{"formula": "Ga4AlN5", "sg": "R3m", "xc": "SevenNet-0+D3(BJ) (machine-learned potential)", "E_f [eV/atom]": -0.80}
{"formula": "NbIr3", "sg": "Pm-3m", "xc": "PBEsol", "E_f [eV/atom]": -0.63}
{"formula": "indium gallium thallium antimonide (In2Ga3TlSb6)", "sg": "Pmm2, orthorhombic", "xc": "PBEsol", "E_f [eV/atom]": -0.04}
{"formula": "ZnWO4", "sg": "P2/c", "xc": "LDA", "remark": "doubtful: it includes the strain energy of another functional's geometry", "E_f [eV/atom]": -2.22, "measured": "formation enthalpy -1235 kJ/mol (298 K)"}
{"formula": "RbHgCrF6", "sg": "Imma", "xc": "PBE+U", "E_f [eV/atom]": -2.65}
{"formula": "BeSiAs2", "sg": "P-6m2", "xc": "rev-vdW-DF2", "E_f [eV/atom]": 0.45}
{"formula": "Sn3SSe5", "sg": "P3m1, trigonal", "xc": "rev-vdW-DF2", "E_f [eV/atom]": -0.36}
{"formula": "scandium indium nitride (Sc4InN5)", "sg": "R-3m, rhombohedral", "xc": "PBE+rVV10L", "remark": "doubtful: it includes the strain energy of another functional's geometry", "E_f [eV/atom]": -1.54}
{"formula": "NiTa2P3F3", "sg": "Cm, monoclinic", "xc": "LDA", "remark": "doubtful: it includes the strain energy of another functional's geometry", "E_f [eV/atom]": -1.27}
{"formula": "cobalt manganese oxide (CoMn2O4)", "sg": "Fd-3m, cubic", "xc": "PBEsol", "remark": "not the ground state; doubtful", "E_f [eV/atom]": -1.42}
{"formula": "W-Ag compound W2Ag", "sg": "Fmmm, orthorhombic", "xc": "PBEsol", "E_f [eV/atom]": 0.41}
{"formula": "hafnium titanium oxide (HfTiO4)", "sg": "Cmmm, orthorhombic", "xc": "MACE-MPA-0 (machine-learned potential)", "E_f [eV/atom]": -3.42, "measured": "HfTiO4 (orthorhombic alpha-PbO2 type, disordered, Pbcn): formation enthalpy -2034 kJ/mol (powder, 298 K, oxide-melt solution calorimetry with tabulated oxide enthalpies)"}
{"formula": "scandium aluminum nitride (ScAlN2)", "sg": "R-3m, rhombohedral", "xc": "PET-MAD-S 1.6 (machine-learned potential)", "E_f [eV/atom]": -1.79}
{"formula": "MnFe2Co2Ni7", "sg": "Pmmm", "xc": "PBE", "E_f [eV/atom]": -0.07}
{"formula": "tungsten molybdenum nitride (WMo3N2)", "sg": "Imm2, orthorhombic", "xc": "r²SCAN", "E_f [eV/atom]": -0.29}
{"formula": "Al4P3Sb", "sg": "Cm, monoclinic", "xc": "PBEsol", "E_f [eV/atom]": -0.42}
{"formula": "ZrNbSi4", "sg": "F222", "xc": "revPBE", "remark": "doubtful: it includes the strain energy of another functional's geometry", "E_f [eV/atom]": -0.53}
{"formula": "AlBP2", "sg": "P3m1, trigonal", "xc": "PET-MAD-S 1.6 (machine-learned potential)", "E_f [eV/atom]": -0.28}
{"formula": "Ba3Ca3AlBiO2", "sg": "P-4m2", "xc": "PBE", "E_f [eV/atom]": -1.32}
{"formula": "In2GaAlO6", "sg": "Cm", "xc": "SevenNet-0 (machine-learned potential)", "E_f [eV/atom]": -1.93}
{"formula": "TiMoSi", "sg": "P3m1", "xc": "PBE", "remark": "doubtful: it includes the strain energy of another functional's geometry", "E_f [eV/atom]": -0.05}
{"formula": "Ti3SiO8", "sg": "P2/m, monoclinic", "xc": "SevenNet-l3i5 (machine-learned potential)", "E_f [eV/atom]": -2.89}
{"formula": "tungsten telluride (W5Te8)", "sg": "P-3m1, trigonal", "xc": "PBE", "E_f [eV/atom]": 0.38}
{"formula": "Cs2PdI2F4", "sg": "C2/m, monoclinic", "xc": "PBE", "E_f [eV/atom]": -1.71}